With PBEsol, we obtain for Sr3STe2 in I4/mmm an a-axis lattice constant of 4.550 Å, a lattice parameter c of 19.13 Å, a crystallographic density Dx of 4.614 g/cm³ and a mean distance to the closest neighbouring atom of 3.104 Å. Calculations on MgHfNi2 in No. 225 with RPA@r2SCAN yield a formation energy of -0.3 eV atom⁻¹. Calculations on C3ClN in No. 11 with r2SCAN+rVV10+SOC yield a volume per atom of 17 Å3/atom. With MACE-MPA-0+D3(BJ) (machine-learned potential), we obtain for Hf2TiS6 in No. 164 a volume per atom of 21 Å3/atom. When GaP (F-43m) at ambient pressure is measured, the volume is 20.24 Å³/atom (diffraction). With GFN1-xTB (tight binding), we obtain for gallium monophosphide in No. 87 (at 1 GPa) a volume per atom of 21 Å3/atom. With rVV10, we obtain for HfSnPtS6 in No. 156 (remark: without LO-TO splitting) a highest phonon wavenumber at q = 0 (without LO–TO splitting) of 339 cm⁻¹. Calculations on Ti3Ge in No. 223 with LDA yield a N(E) within ~0.2 eV of EF of 1.451 states/eV per atom. Calculations on WRuIr2 in Cmcm with PET-MAD-S 1.6 (machine-learned potential) yield a volume per atom of 14 Å3/atom. Calculations on TiGaB in P-6m2 with PBEsol (remark: doubtful: the cell and its end members may not have kept one structure) yield a formation energy referenced to the P6/mmm phases of TiB2 and TiGa2 of 396.1 meV per atom. Calculations on Rb4PdPtH4 in Cmmm with LDA (remark: doubtful: it includes the strain energy of another functional's geometry) yield a formation energy of -0.3 eV atom⁻¹. With PBEsol, we obtain for Ba2TiPdO6 in Fm-3m a wavenumber of the lowest-lying optical phonon at the Brillouin zone centre (negative if imaginary) of 129.4 cm⁻¹ and a birefringence Δn (ne − no) of 0.000. Calculations on Ti2Si3 in P63/mmc with r2SCAN yield a formation energy of -0.4 eV atom⁻¹. With HSE06, we obtain for ZrAlB4 in No. 51 (2 + 2 superlattice) an elastic Debye temperature θD of 914.5 K. With r2SCAN, we obtain for CaZn3SeTe3 in R3m (+1.6% biaxial strain in the (0001) plane, other dimensions held) a mean distance to the closest neighbouring atom of 2.640 Å, a shortest Zn nearest-neighbour distance of 2.478 Å and a maximum first-shell Zn–neighbour separation r_max of 2.715 Å. Calculations on Nb3V2Cr in No. 10 with vdW-DF2 yield a volume per atom of 16 Å3/atom. Calculations on Hf2ZrRh in No. 123 with PBEsol yield a formation energy of -0.4 eV atom⁻¹. With LAK, we obtain for V4GaC2As in No. 187 a N(E) within ~0.2 eV of EF of 0.523 states/eV per atom. Calculations on K2BaTa2O7 in No. 139 with r2SCAN yield a volume per atom of 15 Å3/atom. Calculations on TiGa in Amm2 with MS-PBEl yield a calculated band-gap energy of 0.0 eV. With HSE06, we obtain for InPO2S2 in No. 1 a calculated band-gap energy of 3.6 eV. Calculations on ordered GeSe0.75S0.25 in No. 8 with optB88-vdW (remark: doubtful: it includes the strain energy of another functional's geometry) yield a formation energy of -0.2 eV atom⁻¹. With r2SCAN, we obtain for ordered InP0.75As0.25 in No. 156 a directionally averaged hole effective mass (harmonic mean) of 0.161 mₑ. When unstrained MgSiO3 (ilmenite, R-3) is measured, a = 4.722, c = 13.56 Å (hexagonal setting, powder X-ray diffraction) and the density is 3.8 g/cm³ (298 K). Calculations on akimotoite (magnesium metasilicate) (+1.5% uniaxial strain along [0001]) with r2SCAN yield an a-axis lattice constant of 4.722 Å, a lattice parameter c of 13.74 Å, a crystallographic density Dx of 3.771 g/cm³, a mean distance to the closest neighbouring atom of 1.814 Å, a shortest Si nearest-neighbour distance of 1.767 Å and a maximum first-shell Si–neighbour separation r_max of 1.829 Å. Calculations on CdHg5S2Se4 in No. 1 with PBEsol yield a vt (polycrystal) of 1.404 km/s and an elastic Debye temperature θD of 156.2 K.